Simulation summary

| Formula | Space group | Theory | Remark | Result | experimental value |
|---|---|---|---|---|---|
| TiAs2O6Cl2 | P-3, no. 147 | rVV10 | - | elastic stiffness constant C33 16.95 GPa; elastic stiffness constant C44 8.69 GPa; Poisson's ratio (Voigt–Reuss–Hill average) 0.135 | - |
| TaSrNO2 | P4mm, no. 99 | GGA-PBEsol | doubtful | static relative permittivity 51.8 | TaSrNO2 (alloy, I4/mcm): static permittivity = 80 (film, capacitance) |